First-principles data

| crystal | space group | case | experiment | theory | remark | result |
|---|---|---|---|---|---|---|
| tetragonal RbAgC2 | P4_2/mmc, No. 131 | - | - | r2SCAN | - | ΔH_f 0.3 eV atom⁻¹ |
| cubic FeNi3S4 | P-43m, No. 215 | - | - | LDA | - | near-Fermi-level density of states (DOS, window half-width ≈ 0.2 eV) 0.732 states/eV per atom; highest spin moment of any atom 0.002 Bohr magnetons |
| tetragonal LiAg2SbSe4 | P-42m, No. 111 | - | - | HSE06 | - | CBM effective mass 0.76 mₑ |
| alpha-Fe | - | +3% biaxial strain in the (110) plane, other dimensions held | - | PBEsol | - | orbital magnetic moment of the most magnetic element 0.050 Bohr magnetons; total energy per atom referenced to zero strain 26.65 meV atom⁻¹; mean in-plane normal stress in the tension-positive convention 12.19 GPa |
| trirutile Ta2VO6 | - | -1% biaxial strain in the (100) plane | unstrained Ta2VO6 (P42/mnm): volume = 11.05 Å³/atom (diffraction) | MACE-MPA-0 (machine-learned potential) | not the ground state | average volume per atom 12 Å3/atom |
| tetragonal Nb6MoRu | I4/mmm, No. 139 | +1.2% shear strain between [110] and [001] | - | r2SCAN | - | computed band-gap energy 0.0 eV |
| tetragonal Mn3N2 | I4/mmm, No. 139 | - | ordered moment = 3.4 μB (for Mn, 11 K, neutron powder diffraction) | r2SCAN | not the ground state | near-Fermi-level density of states (DOS, window half-width ≈ 0.2 eV) 0.555 states/eV per atom; spin polarisation near the Fermi level 7.22 %; highest spin moment of any atom 3.134 Bohr magnetons |
| rhombohedral Ti2Nb2CrN5 | R-3m, No. 166 | R-3m order with 43% unlike pairs | - | HISS | - | computed band-gap energy 0.0 eV |
| trigonal Pd2AuAgSn4 | P-3m1, No. 164 | +1.5% uniaxial strain along [0001], other dimensions held | - | HSE12 | doubtful | total energy per atom referenced to zero strain 2.274 meV atom⁻¹ |
| tetragonal PbHg4S3Te2 | I4/mmm, No. 139 | - | - | r2SCAN | - | ρ_calc 8.930 g/cc; average nearest-neighbor distance 2.803 Å; a 4.163 Å; unit-cell edge length c 29.20 Å; mean distance between the mercury site and the 6 closest atoms 2.946 Å |
| monoclinic ordered Ga2S0.5Te2.5 | C2/m, No. 12 | - | - | HSE06 | - | ΔH_f -0.2 eV atom⁻¹ |
| rhombohedral Co2AgGe4 | R-3m, No. 166 | - | - | r2SCAN | - | ΔH_f 0.0 eV atom⁻¹ |
| trigonal GeSi5 | P-3m1, No. 164 | - | - | PBEsol | doubtful: the gap is so narrow that the bands may be inverted | orientationally averaged effective hole mass (harmonic average) 0.188 mₑ |
| orthorhombic AuNi2Sn2 | Pmma, No. 51 | - | - | PET-OMat-S (machine-learned potential) | - | ΔH_f -0.2 eV atom⁻¹ |
| trigonal HfCSi2O8 | P3, No. 143 | - | - | PBEsol | - | average volume per atom 15 Å3/atom |
| rhombohedral V4TiC5 | R-3m, No. 166 | +2% biaxial strain in the (0001) plane | - | SCAN+rVV10 | - | computed band-gap energy 0.0 eV |